First-principles data

wurtzite zinc oxide, +1% strain applied along the [11-20] axis | DFT-PBE | energy relative to the unstrained cell 0.432 meV/atom | uniaxial stress, positive in tension 1.173 GPa
hexagonal Sc2LuAlO6 in P-6m2, No. 187, P = 6 GPa | r2SCAN0 | theoretical smallest direct gap 6.413 eV
LiSi in Immm | PET-OMat-S (machine-learned potential) | volume 19 Å³ per atom; vs experiment: LiSi (I41/a): volume 15.70 Å³/atom (293 K, diffraction)
orthorhombic ordered Hf0.25Ti0.75Si2 in Pmm2, No. 25 | DFT-PBEsol | lattice constant a 3.551 Å | lattice constant b 3.577 Å | lattice constant c 13.63 Å | density 5.244 g/cm³ | mean distance to the nearest neighbour 2.504 Å
monoclinic Y2FeCoO6 in P2_1/c, No. 14 | PBE+U | lattice constant a 5.256 Å | lattice constant b 5.549 Å | lattice constant c 9.164 Å | β of the conventional cell 124.6 °
yuanjiangite (AuSn) | DFT (r2SCAN) | volume 23 Å³ per atom; vs experiment: volume 22.35 Å³/atom (diffraction)
tetragonal Pb2TiNbO6 in P4/mmm, No. 123 | SCAN | formation energy -2.4 eV per atom
orthorhombic MgCdHF3 in Cmcm, No. 63, P = 9 GPa | DFT-PBE | theoretical smallest direct gap 5.206 eV
trigonal WTaS2Se2 in P3m1, No. 156 | PBE+D3(BJ) | density of states at the Fermi level 0.486 states/eV per atom
tetragonal ordered Cd0.5Zn0.5Te in P-4m2, No. 115 | PET-OMat-S (machine-learned potential) | bulk modulus 38 GPa
cubic RuGe in Pm-3m, No. 221, +2.4% strain applied along the [001] axis | DFT-PBEsol | density 10.56 g/cm³ | mean distance to the nearest neighbour 2.609 Å | shortest distance from Ge to its first shell of neighbours 2.609 Å | longest distance from Ge to its first shell of neighbours 2.609 Å | mean transverse strain -0.548 %
rhombohedral YSc3O6 in R3, No. 146, +0.8% strain applied along the [0001] axis | DFT-PBE | electron effective mass 1.62 electron masses